[GFN1-xTB (tight binding)] 2H-NbS2, uniaxial ε_[11-20] = +3%, ε⊥ = 0 (remark: doubtful: it relaxed to a cell whose proportions differ from the given one's by over 8%): mean density of states in a window of roughly ±0.2 eV centred on EF = 1.042 states/eV per atom, E_strained − E_unstrained = -18.09 meV/atom, uniaxial normal stress (compression negative) = -0.901 GPa
[PET-MAD-S 1.6 (machine-learned potential)] Al4S7Sr in #15: volume per atom = 24 Å3/atom
[MS0] Mg3Cd3Pt4Au2 in I4/mmm (remark: doubtful): mixing enthalpy with respect to P4/mmm Mg3Pt2Au and P4/mmm Cd3Pt2Au = -15.77 meV/atom
[DFT-PBEsol] GeSi3Ti2W2 in #6: volume per atom = 15 Å3/atom
[DFT-r2SCAN] CdMg4O5 in #87: ΔHf = -2.6 eV atom⁻¹
[PET-OMAD-S (machine-learned potential)] MoPt2W in #139 (remark: without LO-TO splitting): ω_max(Γ) = 213 1/cm
[BEEF-vdW] Al3InN2Sb2 in #8: ΔHf = -0.3 eV atom⁻¹
[BEEF-vdW] AlGa5N4P2 in #156: ΔHf = -0.3 eV atom⁻¹
[optB88-vdW] CsRb2At3 in P-3m1: calculated Eg = 3.0 eV
[HSE12s] HfSbY in #139: volume per atom = 25 Å3/atom
[AM05] BMn2 in #140, (100)-plane biaxial strain: +2%: volume per atom = 9 Å3/atom; vs measured: unstrained BMn2 (I4/mcm): volume = 9.29 Å³/atom (diffraction)
[DFT-HSE06] ScPdSi in P-62m: calculated Eg = 0.0 eV; vs measured: ScPdSi (Pnma): band gap = 0 eV (a metal, no gap)
[HISS+SOC] CaScCuTe3 in P21/m: calculated Eg = 1.0 eV
[PET-OMat-S (machine-learned potential)] CuLiNi4 in #10: highest Γ-point phonon frequency of the simulation cell = 506.0 1/cm, mixing enthalpy with respect to P-3m1 Ni2Cu and P-3m1 Ni2Li = -25.64 meV/atom
[r2SCAN+D3(BJ)] HfPtS4 in #164, (0001)-plane biaxial strain: +1%: E_strained − E_unstrained = 2.590 meV/atom, average in-plane stress (σxx + σyy)/2 (tensile > 0) = 1.995 GPa
[GLLB-SC] InGa2P3 in P3m1, +1.6% biaxial strain in the (0001) plane: calculated Eg = 1.7 eV